Calculated properties

crystal  symmetry  system  functional  remark  result  observed
NiAlSi  F-43m  -  r2SCAN  -  line resistivity at 8 nm linewidth and 300 K (square cross-section, r2SCAN) 15.1 micro-ohm cm  -
tetragonal SnAl2Se  I-42d  (001) facet  r2SCAN  -  surface energy per unit area 0.66 J m-2  -
Sr4Ta3VO12  Im-3m  -  r2SCAN  the magnetic order is undecided  magnetic moment per atom 0.10 μB per atom  -
tetragonal Al2GaY  P4/mmm  -  r2SCAN  -  density 4.64 g/cm3; ΔE vs. competing phases 61 meV per atom; cohesive energy 4.00 eV per atom; electronic DOS g(EF) 0.35 per eV per atom  -
trigonal GaAsHBr  P3m1  -  r2SCAN with independent particles and HSE06's gap  -  polarization-dependent absorption edge shift 2.05 eV; IPA optical dielectric constant 5.59; theoretical maximum solar cell efficiency for a film 500 nm thick 21.1 %; optical absorption coefficient α at 589 nm 2.33 per μm  -
tetragonal Al2GaSrLiN4  P42/m  -  r2SCAN+rVV10  -  magnetic moment per atom 0.00 μB per atom  -
cubic Pt6CaO8  Pm-3  -  SCAN  -  density 12.14 g/cm3; electronic DOS g(EF) 0.11 per eV per atom  -
hexagonal gadolinium(III) oxide  -  -  HSE06  -  theoretical lowest direct bandgap 5.83 eV; theoretical band gap in the presence of spin-orbit coupling 5.55 eV; density 8.47 g/cm3; ΔE vs. competing phases 49 meV per atom  Gd2O3 (C2/m): optical gap = 5.1 eV (roughly, at an unstated temperature, by electron energy-loss spectroscopy, on a thinned polycrystal); Gd2O3 (bixbyite, Ia-3): band gap = 5.3 eV; Gd2O3 (phase not stated): density = 7.41 g/cm³ (theoretical (fully dense))
tetragonal Zn2Au2Cs  I4/mmm  (001) facet  r2SCAN  perhaps lowered by a distortion  surface energy per unit area 0.34 J m-2  -
hexagonal TaC (tantalum(IV) carbide)  P63/mmc  -  PBEsol  -  formation energy -0.62 eV per atom  TaC (Fm-3m): formation enthalpy = -143.09 kJ/mol (298 K)
HfIrBeGa  F-43m  -  HSE06  -  magnetic moment per atom 0.00 μB per atom  -
orthorhombic UBiBaCsO7  Imma  temperature: 900, bands: hse06, carriers: electrons, doping: 19  phonons at Γ and the response to a field (r2SCAN)  -  ε_static as supplied to AMSET 16.9; effective polar phonon energy 42 meV  -
trigonal Al2Ga2Li5  P-3m1  spin-orbit: if heavy  phonons alone in r2SCAN, at 300 K  -  phonon-limited electrical resistivity at 300 K (r2SCAN, including any spin-orbit correction) 11.65 micro-ohm cm; r2SCAN electron mean free path at 300 K, including any spin-orbit correction 20.2 nm  -
monoclinic RbNbO3 (rubidium niobate)  Cc  -  r2SCAN  -  clamped-ion dielectric permittivity ε(∞) 4.39; lowest optical phonon frequency ω_opt(Γ) 29 cm^-1; highest Γ-point phonon frequency including LO–TO splitting 843 cm^-1; mean polar phonon frequency 128 cm^-1  -
triclinic C3H5NS2  P-1  -  HSE06  -  theoretical E_gap 3.82 eV  -
ZnBeTe2  P-4m2  temperature: 300  Boltzmann equation in PET-MAD, on a structure that the potential relaxed and DFT didn't  -  average lattice thermal conductivity at 300 K from the Boltzmann transport equation with a machine-learned potential 20.22 W/m-K; κph at 300 K along the most thermally conductive direction, from the BTE using a machine learning potential (MLP) 22.51 W/m-K; MLIP-BTE phonon thermal conductivity at 300 K, minimised over all directions 15.64 W/m-K; κL,max/κL,min at 300 K (MLIP, BTE) 1.44; orientation-averaged phonon thermal conductivity at 300 K excluding phonon-isotope scattering (BTE with MLIP force constants) 21.81 W/m-K; mean frequency-normalised phonon linewidth at 300 K from MLIP-based Boltzmann transport 0.70 %  -
Mg2IrAuSb2  P-4m2  -  r2SCAN+rVV10  -  second-largest principal plasma energy ħω_p as a fraction of the largest 1; solar absorptance αs (flat surface) 45 %; daylight transmittance at a film thickness of 10 nm 57 %; plasmonic figure of merit −ε′/ε″ at 633 nm 0.45; power reflection coefficient at 633 nm 46 %; polarization-dependent reflectance difference (633 nm) 20 points  -
rhombohedral Hf3CaC2N2  R-3m  -  r2SCAN  -  B0 210 GPa  -
Na2GeS3  P21/c  -  evGW0  -  theoretical E_gap 4.72 eV  -
B2O3  Cm  -  Boltzmann equation in the hybrid HSE06+D3  relaxed again to an a axis 10% shorter than its try's  mean relative phonon linewidth at 300 K (BTE, HSE06) 16.04 %  -
monoclinic SnNiAg2O4  P2/m  -  r2SCAN+U  -  B0 136 GPa  -
monoclinic TaAlZn2N4  Pc  -  Boltzmann equation in r2SCAN  -  relative coherence contribution to the lattice thermal conductivity at 300 K (BTE, r2SCAN) 0.42 %; max/min LTC anisotropy at 300 K (DFT-r2SCAN + BTE) 1.02; κ_lat along the lowest-conductivity axis (T = 300 K, BTE, r²SCAN) 39.24 W/m-K; average phonon linewidth-to-frequency ratio at 300 K from the Boltzmann transport equation with r2SCAN 1.01 %; lattice thermal conductivity (κxx + κyy + κzz)/3 at 300 K in r2SCAN 39.8 W/m-K  -
orthorhombic AlFeMn2  Imm2  -  r2SCAN  -  rigidity modulus 77 GPa; E 186 GPa  -
tetragonal VTiCrO6  P42nm  -  r2SCAN+U  -  max. atomic moment 2.32 μB; magnetic polarization J 0.39 T; E(lowest non-FM order) − E(FM) 6 meV per magnetic atom  -